## Ba2GaO3F (P4/nmm)
r²SCAN shifted to the HSE06 gap results
n(0): 1.87
clamped-ion dielectric permittivity ε(∞): 3.51
real refractive index (589 nm): 1.90
long-wavelength birefringence: 0.024
birefringence at 589 nm: 0.030
Abbe no.: 38

## C14H8O2N2Br2 (P-1)
r²SCAN+rVV10 shifted to the HSE06 gap results
n(0): 2.07
clamped-ion dielectric permittivity ε(∞): 4.27
real refractive index (589 nm): 2.57
long-wavelength birefringence: 0.842
birefringence at 589 nm: 1.845
direct-transition absorption onset at α = 1 × 10⁴ cm⁻¹: 2.25 eV

## cobalt iron chloride (CoFeCl4) (P-42c)
r²SCAN+U+rVV10 shifted to the HSE06 gap results
n(0): 1.78
clamped-ion dielectric permittivity ε(∞): 3.18
real refractive index (589 nm): 1.82
long-wavelength birefringence: 0.012
birefringence at 589 nm: 0.015
Abbe no.: 29

## Cs3NpO4(OH)2·3H2O (C2/c)
r²SCAN shifted to the HSE06 gap results
n(0): 1.68
clamped-ion dielectric permittivity ε(∞): 2.81
real refractive index (589 nm): 1.70
long-wavelength birefringence: 0.128
birefringence at 589 nm: 0.138
Abbe no.: 40

## Ba2Mn(BO3)2 (C2/m)
r²SCAN+U shifted to the HSE06 gap results
n(0): 1.82
clamped-ion dielectric permittivity ε(∞): 3.30
real refractive index (589 nm): 1.84
long-wavelength birefringence: 0.079
birefringence at 589 nm: 0.083
Abbe no.: 52

## 3R-tungsten disulfide (R3m)
r²SCAN+rVV10 shifted to the HSE06 gap results
n(0): 3.30
clamped-ion dielectric permittivity ε(∞): 10.9
real refractive index (589 nm): 3.87
long-wavelength birefringence: 0.706
birefringence at 589 nm: 1.254
direct-transition absorption onset at α = 1 × 10⁴ cm⁻¹: 2.32 eV
measured: electronic permittivity = 6.8 (3R, along c, from reflectance at 0.83 um, at liquid-nitrogen temperature); WS2 (P63/mmc): size of the birefringence = 1.31 (roughly, optically negative, for light of 1,550 nm, by spectroscopic ellipsometry, on exfoliated multilayer flakes); WS2 (layered, uniaxial, P63/mmc): refractive index = 2.44 (at 1550 nm, along c, spectroscopic ellipsometry)

## K2TlBiCl6 (R3)
r²SCAN+rVV10 shifted to the HSE06 gap results
n(0): 1.84
clamped-ion dielectric permittivity ε(∞): 3.40
real refractive index (589 nm): 1.91
long-wavelength birefringence: 0.014
birefringence at 589 nm: 0.014
Abbe no.: 17

## BiRu2O6 (P-31m)
r²SCAN shifted to the HSE06 gap results
n(0): 4.52
clamped-ion dielectric permittivity ε(∞): 20.4
real refractive index (589 nm): 2.19
long-wavelength birefringence: 1.646
birefringence at 589 nm: 0.449
direct-transition absorption onset at α = 1 × 10⁴ cm⁻¹: 0.69 eV